With DFT-r2SCAN, we obtain for Ge5Si4C (Imm2) (+1.5% biaxial strain in the (001) plane) a volume of 19.5 Å³ per atom.
With MACE-MPA-0 (machine-learned potential), we obtain for palladium silver arsenide (Pd$_{5}$Ag$_{2}$As) (I4/mmm) (under biaxial strain of -2.25% in the (110) plane) (remark: doubtful: it relaxed to a cell whose proportions differ from the given one's by over 8%) a volume of 15.9 Å³ per atom.
Calculations on V3Re4Si (Pmmm) with DFT-r2SCAN yield a volume of 13.6 Å³ per atom.
Calculations on ordered ScAs$_{0.5}$Sb$_{0.5}$ (P4/mmm) (P2/m configuration, 67% heteroatomic pairs) with DFT-PBEsol yield a volume of 22.3 Å³ per atom.
Calculations on Pb$_{2}$GeS$_{3}$ (Amm2) with DFT-PBEsol yield a volume of 22.9 Å³ per atom.
Calculations on Co$_{3}$Ga intermetallic (Fm-3m) with MACE-MPA-0 (machine-learned potential) yield a volume of 11.6 Å³ per atom.
With DFT-r2SCAN, we obtain for Pd$_{2}$Sn$_{3}$Pb intermetallic (Pn-3m) a volume of 23.5 Å³ per atom.
Calculations on MnAl (Pm-3m) (+1.5% uniaxial strain along [111]) with DFT (LDA) yield a volume of 11.9 Å³ per atom.
Calculations on barium osmium arsenide (Ba$_{2}$OsAs$_{2}$) (I4/mmm) with MACE-MPA-0 (machine-learned potential) yield a volume of 33.2 Å³ per atom.
With DFT-PBEsol, we obtain for Pb$_{2}$CdSSe$_{2}$ (I4mm) a volume of 25.6 Å³ per atom.
Calculations on plutonium platinum silicide (PuPt$_{2}$Si$_{2}$) (P4/nmm) (under biaxial strain of +1% in the (001) plane) with PET-OMat-S (machine-learned potential) (remark: not the ground state) yield a volume of 17.7 Å³ per atom.
Calculations on NiAgRu3 (Cm) with MACE-MPA-0 (machine-learned potential) yield a volume of 14.1 Å³ per atom.
With rev-vdW-DF2, we obtain for SbAlCl$_{6}$ (C2/m) (under biaxial strain of -1% in the (010) plane) a volume of 28.9 Å³ per atom.
Calculations on Heusler TiRu$_{2}$Al (Fm-3m) with DFT-PBEsol yield a volume of 13.7 Å³ per atom.
With TM, we obtain for fluorite-type PbO$_{2}$ a volume of 12.8 Å³ per atom. When PbO2 (P42/mnm) is measured, the volume is 13.88 Å³/atom (diffraction).
Calculations on Ar (Fm-3m) (P = 4.5 GPa) with rVV10 yield a volume of 25.2 Å³ per atom.
With DFT-r2SCAN, we obtain for zirconium silicide (Zr$_{5}$Si$_{4}$) (R-3m) (under biaxial strain of +0.75% in the (0001) plane) a volume of 20.4 Å³ per atom.
Calculations on 1T-PtS2 (P-3m1) (+3% biaxial strain in the (10-10) plane) with r²SCAN+D3(BJ) yield a volume of 19.4 Å³ per atom. As measured, unstrained PtS2 (P-3m1) has a volume of 18.26 Å³/atom (diffraction).
Calculations on MgCuSTe (P4/mmm) (at 4.5 GPa) with SCAN yield a volume of 18.6 Å³ per atom.
With r²SCAN+rVV10, we obtain for Pb$_{5}$GeO$_{8}$ (P-1) (under biaxial strain of +2% in the (001) plane) a volume of 16.2 Å³ per atom.
With DFT-PBEsol, we obtain for ordered Hg$_{0.2}$Mg$_{0.8}$O (I4/mmm) a volume of 10.8 Å³ per atom.
Calculations on Ga2AlN3 (C222) with DFT-PBEsol yield a volume of 11.1 Å³ per atom.
Calculations on C$_{6}$H$_{4}$F$_{4}$Br$_{2}$N$_{2}$ (P-1) with HSE06+D3 yield a volume of 13.9 Å³ per atom.
Calculations on MgGeO$_{3}$ (P4mm) with r²SCAN+rVV10 yield a volume of 11.2 Å³ per atom. Experiment gives MgGeO3 (C2/c) a volume of 10.88 Å³/atom (293 K, diffraction).